barium lanthanum gold sulfide (BaLaAuS₃) (space group Cmcm, orthorhombic) by the study of doping limits (r2SCAN, against HSE06's band edges) => n-type pinning energy below the CBM 1.333 eV, p-type pinning level E_pin − E_VBM 0.19 eV
Ni2P2O7 (space group C2/m) by r2SCAN+U => Wulff-averaged surface energy 0.76 J m⁻², particle sphericity from the Wulff construction 0.86
intermetallic BaPd₂Zn₂ (111) surface (space group Fddd, orthorhombic) by r2SCAN (remark: on (111), with the saddle 0.56 eV below the gas) => r2SCAN E_act for surface dissociation of H₂S (gas-phase initial state) 0.00 eV
iron gold nitride (Fe₃AuN) (space group Pm3̄m, cubic), (111) surface by r2SCAN => surface energy 1.83 J m⁻²
Gd4PdO7 (space group P-1) by r2SCAN => E_f -3.20 eV/atom
double perovskite Sr₂CeIrO₆ by r2SCAN => E_f -2.64 eV/atom
Bi2O2Te (space group I4/mmm) by HSE06 with spin-orbit coupling => HSE06 separation of the Weyl nodes closest to the Fermi level 0.00 Å⁻¹, common logarithm of the number of conduction electrons per cubic centimetre at 300 K at the HSE06 level 18.5
Rh2MnGa (space group Fm-3m) by r2SCAN, from the Fermi surface => mean plasma frequency 3.60 eV
lead bismuth selenide (Pb₂Bi₂Se₅) (space group P3̄m1, trigonal) by r2SCAN+rVV10 => atomic volume 29.0 Å³/atom
erbium iridium oxide (ErIrO₄) (space group P2₁/c, monoclinic) by r2SCAN => E_f -2.15 eV/atom
Mg2ZnO3 (space group I4/mmm) by r2SCAN, averaged at 300 K, over all directions => average hole effective mass 0.88 m₀
magnesium tin carbide (Mg₃₂SnC₁₅) (space group Im3̄m, cubic) by r2SCANh => atomic volume 13.9 Å³/atom
lithium silver antimonide (LiAg₄Sb) (space group Cmmm, orthorhombic) by r2SCAN => atomic volume 18.1 Å³/atom
Hf5Ga3 (space group P63/mcm) by r2SCAN+rVV10 => bulk modulus 131 GPa
CaRh₆GeBi₃ (space group P6̄m2, hexagonal) by r2SCAN => total magnetic moment per atom 0.00 Bohr magnetons per atom
ZrGe₂O₆ (space group P3̄1m, trigonal) by LDA => atomic volume 10.2 Å³/atom
rock-salt lead monoselenide (space group Fm3̄m, cubic) by r2SCAN+rVV10 => atomic volume 28.9 Å³/atom [experimental value: volume = 28.71 Å³/atom (diffraction)]
6H-Ba₃ZnSb₂O₉ by HSE06 => calculated energy gap 4.13 eV
Ag₂₄ReP₂₃S₂₄ (space group Cm, monoclinic) by r2SCAN => atomic volume 20.9 Å³/atom
intermetallic Ca₂Zn₃Ga₅ (space group Ibam, orthorhombic) by r2SCAN+rVV10 => crystallographic density Dx 5.58 g cm⁻³, ΔE vs. competing phases 8 meV/atom, cohesive energy per atom 2.88 eV/atom, density of states at the Fermi level 0.26 per eV per atom
intermetallic Ta₁₁V₄ (space group P4₂/mnm, tetragonal) by r2SCAN => mean E_vac for a set of vacancies 3.37 eV
YAg3Cl6 (space group C2/m) by HSE06 => calculated min. direct gap 3.76 eV
promethium indium telluride (Pm₂InTe) (space group Cmcm, orthorhombic) by r2SCAN+rVV10 => E_f -1.20 eV/atom
praseodymium cadmium phosphide (PrCd₃P₃) (space group P6₃/mmc, hexagonal) by HSE06 with spin-orbit coupling where it matters, at 300 K (remark: without spin-orbit coupling) => HSE06 hole DOS mass 0.72 m₀